First-principles data

Formula & Symmetry & System & observed & Theory & Remark & Result \\
\hline
Co4InAlB4 & Cmmm & - & - & AM05 & doubtful: it includes the strain energy of another functional's geometry & ΔHf -0.25 eV atom⁻¹ \\
ordered HfTe1.5Se0.5 & - & 2D sheet & - & HSEsol & doubtful: the step to a band edge, which was taken from another method's bands, may not hold here & E_vac − E_CBM 4.81 eV \\
LiF & Fm-3m & -0.5% biaxial strain in the (001) plane & unstrained LiF (Fm-3m): volume 8.17 Å³/atom (diffraction) & PBE & - & cell volume per atom 8.3 Å³ per atom \\
ordered Si0.5Ge0.25Sn0.25 & P3m1 & - & - & r2SCAN & doubtful: so small a gap may close between the k-points & calculated electronic band gap 0.06 eV \\
GeSi2 & C2/m & - & - & MS2 & - & calculated electronic band gap 0.97 eV \\
TlInClBr & P4mm & +1% uniaxial strain along [001] & - & LDA & - & cell volume per atom 27.0 Å³ per atom \\
SnGeSeTe & Pmn21 & -1% uniaxial strain along [001] & - & HSE06@PBE & - & calculated smallest direct gap 0.918 eV \\
Na3PS2Se2 & Cc & atomic ordering with P1 symmetry & - & HSEsol & doubtful: the cells may differ in a second way, such as a distortion that only some of them made, so their differences needn't come from the stated change & calculated electronic band gap 2.36 eV \\
CoNi2B3 & C2/m & at 6 GPa & - & WC & - & DOS within ~0.4 eV of EF 0.362 states/eV per atom \\
Pr2MoN2O2 & P-6m2 & at 2.5 GPa & - & PBE & doubtful & spin polarisation near the Fermi level 81.37 % \\
InGaAl2S5O & P1 & +3% biaxial (001) strain at constant perpendicular cell length & - & SevenNet-l3i5 (machine-learned potential) & - & strain energy 14.38 meV atom⁻¹; mean biaxial stress (tension positive) 3.636 GPa \\
SnGeSi & P-3m1 & - & - & rSCAN & - & DOS within ~0.2 eV of EF 0.024 states/eV per atom \\